First-principles data

| Formula | Space group | Case | Method | Remark | Result | lab value |
|---|---|---|---|---|---|---|
| NbTaLi₂O₆ | R3 | - | LAK | - | calculated minimum vertical band gap 4.129 eV | - |
| ScGe₂SbS₅ | P3m1 | - | r2SCAN | doubtful | electron band mass 0.85 m0 | - |
| Al₂CuPt | P4mm | - | BLYP | - | calculated band gap 0.0 eV | - |
| Ti₂Hf₂N₃ | R3m | - | MACE-MPA-0 (machine-learned potential) | - | wavenumber of the lowest-lying optical phonon at the Brillouin zone centre (negative if imaginary) 82.09 cm-1 | - |
| AgCs₂SbI₆ | P4/mmm | - | PET-OMAD-S (machine-learned potential) | - | compression modulus 19 GPa | - |
| Ga₂In₅Sb₇ | R3m | - | MACE-MPA-0 (machine-learned potential) | - | elastic stiffness constant C44 16.28 GPa | - |
| Cd₂Mg₂Se₃Te | P3m1 | - | r2SCAN | - | V/N 29 Å3/atom | - |
| MoHfS4 | P-6m2 | - | PBE+D3(BJ) | - | V/N 19 Å3/atom | - |
| Al₂ScBN₄ | P3m1 | - | LDA | - | hole eff. mass (directional harmonic avg.) 0.978 m0 | - |
| Ag5CuSn2 | Pm | - | PET-MAD-S 1.6 (machine-learned potential) | - | E_f 0.1 eV/atom | - |
| BiCl₃ | - | two-dimensional crystal, in-plane strain: -2.4%, biaxial | PBE | - | VBM depth below vacuum 7.3 eV | - |
| ScInN2 | P4/mmm | - | WC | - | calculated band gap 0.6 eV | - |
| ZnGaInO₄ | R3m | under biaxial strain of +1% in the (0001) plane | PBEsol | - | strain energy per atom 1.743 meV/atom; direction-averaged in-plane stress σip (positive for tension) 2.531 GPa | - |
| wurtzite GaSb | P6₃mc | +3.6% biaxial strain parallel to (0001), zero out-of-plane strain | PBEsol | - | strain energy per atom 25.25 meV/atom; direction-averaged in-plane stress σip (positive for tension) 3.793 GPa | - |
| ordered Sc₀.₇₅In₀.₂₅N | Cmmm | under uniaxial strain of +2% in the [001] direction, other dimensions fixed | PBE | - | electron band mass 0.32 m0 | - |
| Cd₂BaP₂ | P3̄m1 | under biaxial strain of +0.5% in the (112̄0) plane | r2SCAN | doubtful | electron band mass 0.15 m0 | - |
| Rh₂BaGe₂ | I4/mmm | - | PBEsol | - | V/N 20 Å3/atom | - |
| AlGaZnO₄ | Imma | under biaxial strain of +0.5% in the (001) plane | PBEsol | doubtful | hole eff. mass (directional harmonic avg.) 1.540 m0 | - |
| Zn₂CdO₃ | Cmc2₁ | fixed MgZn₂O₃ cell | PBE | - | mean NN distance 1.961 Å; mean Cd-site bond distance (CN = 4) 2.152 Å | - |
| anatase-type ZrO2 | I41/amd | +1% uniaxial strain along [001] | rigid-ion Morse (force field) | - | strain energy per atom 0.797 meV/atom; σ_uniaxial (tensile > 0) 1.792 GPa | - |
| ordered AlSe₀.₅S₀.₅ | P6̄m2 | - | PBE+D3(BJ) | - | hole eff. mass (directional harmonic avg.) 0.513 m0; polycrystalline shear modulus in the Voigt-Reuss-Hill approximation 19.75 GPa; Young's modulus (Voigt–Reuss–Hill average) 49.32 GPa; elastic stiffness constant C11 102.3 GPa; elastic stiffness constant C12 27.66 GPa | - |
| Sr₆N₂BiAs | Fm3̄m | - | PBE | - | V/N 28 Å3/atom | - |
| InB3As4 | R3m | at 3 GPa | MACE-MPA-0 (machine-learned potential) | - | V/N 17 Å3/atom | - |
| TiBaPCl | R3m | - | PW91 | - | mean carrier speed at the Fermi energy 1.249 10⁵ m/s | - |
| ordered Sn₀.₅Si₀.₅C | P6₃mc | - | r2SCAN | - | compression modulus 174 GPa | - |
| SnGe₂Se₃ | Cm | - | MACE-MPA-0 (machine-learned potential) | - | V/N 25 Å3/atom | - |
| AlGa₂PSb₂ | P3m1 | - | PET-MAD-S 1.6 (machine-learned potential) | - | wavenumber of the lowest-lying optical phonon at the Brillouin zone centre (negative if imaginary) 47.08 cm-1 | - |
| Ti₂VHfO₈ | Cmm2 | - | MS2 | - | calculated band gap 0.7 eV | - |
| Ni₂FeMn | I4̄m2 | - | MEAM (force field) | without LO-TO splitting | highest Γ-point phonon frequency 267 cm-1 | - |
| 3R-WS₂ | - | under biaxial strain of -3% in the (0001) plane | PBE+D3(BJ) | without LO-TO splitting | highest Γ-point phonon frequency 444 cm-1 | unstrained WS2 (P63/mmc): highest zone-centre phonon 438.3 cm⁻¹ (powder, 300 K, infrared reflectance) |
| ZnTe | P6₃mc | - | r2SCAN | - | mass density 5.603 g cm⁻³; mean NN distance 2.646 Å; unit-cell parameter a 4.318 Å; cell parameter along the c axis 14.17 Å; mean Te-site bond distance (CN = 4) 2.648 Å | ZnTe (cubic, F-43m): density 5.72 g/cm³ (298 K) |
| ordered Cd₀.₅Zn₀.₅Se | P3m1 | - | WC | without LO-TO splitting | highest Γ-point phonon frequency 216 cm-1 | - |